Volume: theory against experiment

### C4H6MnN6O3 (P21/c)
| source | value | notes |
|---|---|---|
| r2SCAN+rVV10 | 10.81 Å³/atom | calculated |
| measured | 11.75 Å³/atom | 123 K, diffraction |

### BiAlCl6 (P21/c)
| source | value | notes |
|---|---|---|
| r2SCAN+rVV10 | 28.4 Å³/atom | calculated |
| measured | 29.79 Å³/atom | diffraction |

### Y8Co5 (P21/c)
| source | value | notes |
|---|---|---|
| r²SCAN | 23.88 Å³/atom | calculated |
| measured | 23.95 Å³/atom | diffraction |

### C8H10N2OS (P-1)
| source | value | notes |
|---|---|---|
| r2SCAN+rVV10 | 9.53 Å³/atom | calculated |
| measured | 9.93 Å³/atom | 100 K, diffraction |

### Rb2Cu(SO4)2·6H2O (P21/c)
| source | value | notes |
|---|---|---|
| r²SCAN | 10.98 Å³/atom | calculated |
| r2SCAN+U | 10.97 Å³/atom | calculated |
| r2SCAN+U+rVV10 | 10.63 Å³/atom | calculated |
| measured | 11.08 Å³/atom | 298 K, diffraction |

### K2MnTe2 (Ibam)
| source | value | notes |
|---|---|---|
| r²SCAN | 36.44 Å³/atom | calculated |
| GGA-PBE | 36.68 Å³/atom | calculated |
| r2SCAN+rVV10 | 35.45 Å³/atom | calculated |
| PET-OMat-S (machine-learned potential) | 37.53 Å³/atom | calculated |
| measured | 36.25 Å³/atom | diffraction |

### C6H15Cl3N3Sc (P21/m)
| source | value | notes |
|---|---|---|
| r2SCAN+rVV10 | 10.95 Å³/atom | calculated |
| measured | 11.37 Å³/atom | 150 K, diffraction |

### C12H4B2Br2Cl4 (C2/c)
| source | value | notes |
|---|---|---|
| r2SCAN+rVV10 | 14.55 Å³/atom | calculated |
| measured | 15.10 Å³/atom | 173 K, diffraction |

### Er2Mo2C3 (C2/m)
| source | value | notes |
|---|---|---|
| r²SCAN | 14.44 Å³/atom | calculated |
| r2SCAN+rVV10 | 14.31 Å³/atom | calculated |
| measured | 14.35 Å³/atom | diffraction |

### KLiZnP2O7 (Pmc21)
| source | value | notes |
|---|---|---|
| r²SCAN | 13.4 Å³/atom | calculated |
| measured | 13.45 Å³/atom | diffraction |

### pyrophanite (MnTiO3)
| source | value | notes |
|---|---|---|
| PBE0 | 10.82 Å³/atom | calculated |
| r²SCAN | 10.74 Å³/atom | calculated |
| LDA | 10.05 Å³/atom | calculated |
| HSE | 10.82 Å³/atom | calculated |
| GGA-PBE | 10.94 Å³/atom | calculated |
| measured | 10.89 Å³/atom | diffraction |
| measured | 10.89 Å³/atom | diffraction |

### C4H6O3S2 (P21/c)
| source | value | notes |
|---|---|---|
| r2SCAN+rVV10 | 10.97 Å³/atom | calculated |
| measured | 11.58 Å³/atom | 150 K, diffraction |

### Co3In2S2 (R-3m)
| source | value | notes |
|---|---|---|
| BLYP | 17.34 Å³/atom | calculated |
| PET-OMat-S (machine-learned potential) | 15.88 Å³/atom | calculated |
| r²SCAN | 15.88 Å³/atom | calculated |
| GGA-PBE | 15.98 Å³/atom | calculated |
| GGA-PBEsol | 15.14 Å³/atom | calculated |
| measured | 15.93 Å³/atom | diffraction |

### HoIr (Pm-3m)
| source | value | notes |
|---|---|---|
| GGA-PBEsol | 18.97 Å³/atom | calculated |
| LDA | 18.46 Å³/atom | calculated |
| PET-OMat (a learned potential that was trained on PBE), at its own relaxed structure and not DFT's | 19.82 Å³/atom | calculated |
| HSE | 19.39 Å³/atom | calculated |
| r2SCAN+D3 | 19.14 Å³/atom | calculated |
| measured | 19.36 Å³/atom | diffraction |

### C6H2Cl4InN2S4 (Cmcm)
| source | value | notes |
|---|---|---|
| r2SCAN+rVV10 | 16.83 Å³/atom | calculated |
| measured | 17.37 Å³/atom | 298 K, diffraction |

### C2H10O3S (P21/c)
| source | value | notes |
|---|---|---|
| r2SCAN+rVV10 | 8.8 Å³/atom | calculated |
| measured | 9.62 Å³/atom | 175 K, diffraction |